Simulation summary

DFT-r2SCAN gives calcium osmium hydride (Ca2OsH6) [Fm-3m] a shear modulus G of 45 GPa and an E of 109 GPa.
r2SCAN+U gives Cd4Zn7CoMo12O48 [C2] a computed bandgap energy of 3.42 eV.
DFT-r2SCAN gives scandium bismuth telluride (Sc2BiTe) [P6_3/mmc] a theoretical density of 6.70 g cm⁻³, a ΔE vs. competing phases of 15 meV per atom, a cohesive energy per atom of 4.25 eV per atom and a density of states at the Fermi level of 0.62 per eV per atom.
AFQMC on cohesion (with the RPA's size correction) gives magnesium scandium zirconium nitride (MgScZrN3) [R3m] an atomisation energy per atom calculated with AFQMC of 6.07 eV per atom and a correlation share of E_coh of 39 %.
DFT-r2SCAN predicts that Ti4Mn2InAl intermetallic [P-4m2] has a shear modulus G of 64 GPa and an E of 159 GPa.
In experiments on BaVS3 (Cmcm), the volume is 21.73 Å³/atom (diffraction). r2SCAN+rVV10 predicts that barium vanadium sulfide [Cmcm] has a volume of 23.7 Å^3/atom.
DFT-r2SCAN gives Ti6Cr6Ge5Sb [P-62m] a largest site-resolved magnetic moment of 2.54 μ_B, a magnetization of 0.45 T, a magnitude of the spin polarisation of the Fermi-level density of states of 14 % and an E(lowest non-FM order) − E(FM) of 137 meV per magnetic atom.
r2SCAN+DMFT at 600 K, paramagnetic predicts that lead rhodium oxide (PbRhO3) [Fd-3m] (double counting: following, bands: r2scan, kelvin: 600) has a charge gap of the paramagnetic DMFT solution of 0.0 eV, a m*/m_DFT from DMFT of 1.10, a linear specific-heat coefficient γ (DMFT, per f.u.) of 13.3 mJ/(mol K²), a largest long-lived local moment along one axis in paramagnetic DMFT of 0.13 μ_B and a largest DMFT instantaneous local moment m_inst along the spin quantisation axis of 1.32 μ_B.
r2SCAN+rVV10 gives copper indium zirconium telluride (CuInZrTe4) [P3m1] a formation enthalpy of -0.60 eV per atom.
r2SCAN+D4 predicts that a silver antimony selenide(01-15) slab [R-3m] has a specific surface energy of 0.38 J/m².
DFT-r2SCAN gives TiW2Ni intermetallic [P2_1/m] a theoretical density of 13.51 g cm⁻³, a ΔE vs. competing phases of 17 meV per atom, a cohesive energy per atom of 6.52 eV per atom and a density of states at the Fermi level of 0.47 per eV per atom.
r2SCAN+U+rVV10 predicts that nickel palladium oxide (NiPd2O5) [P-1] has a theoretical density of 6.80 g cm⁻³ and a ΔE vs. competing phases of 23 meV per atom.